- BiNbTa2O10 in Pm: PET-OMAD-S (machine-learned potential) V/N 14.5 Å³ per atom
- GaInHgS4 in Aem2: PET-OMat-S (machine-learned potential) V/N 25.1 Å³ per atom
- AgAuO8Cl2 in R3m: PBE+D3(BJ) V/N 21.3 Å³ per atom
- MnGa in Pm-3m: PBE (remark: not the ground state) V/N 14.2 Å³ per atom
- MnVRbO6 in Imma, (100) in-plane biaxial strain of +2.25%: SevenNet-0 (machine-learned potential) V/N 14.5 Å³ per atom
- NbCrS4 in P-6m2, (0001) in-plane biaxial strain of -0.5%: rev-vdW-DF2 (remark: doubtful) V/N 17.7 Å³ per atom
- Ti2SiGe in Pmmm, (001) in-plane biaxial strain of -0.75%: PBE V/N 15.6 Å³ per atom
- In3Ni2 in P-3m1: r2SCAN V/N 17.6 Å³ per atom [experiment: volume 17.65 Å³/atom (diffraction)]
- TaNbC2 in P-6: PBEsol V/N 11.9 Å³ per atom
- Ge2As2Te5 in P-3m1, (0001) in-plane biaxial strain of +1.2%: rVV10 V/N 29.4 Å³ per atom
- Sc4ZnCdO8 in F-43m: PBEsol V/N 12.4 Å³ per atom
- L12 Rh3Hf, under 20 GPa pressure: rSCAN V/N 13.9 Å³ per atom [experiment: Rh3Hf (Pm-3m) at ambient pressure: volume 14.96 Å³/atom (diffraction)]